Benchmark for ErBi2O4I (P4/mmm)

Lattice constant a: experiment: 3.89 Å (diffraction) | calculated: PBEsol 3.877 Å
Lattice constant c: experiment: 9.554 Å (diffraction) | calculated: PBEsol 9.516 Å
Volume: experiment: 18.07 Å³/atom (diffraction) | calculated: r2SCAN 18.27 Å³/atom; r2SCAN+rVV10 17.94 Å³/atom; PBE 18.76 Å³/atom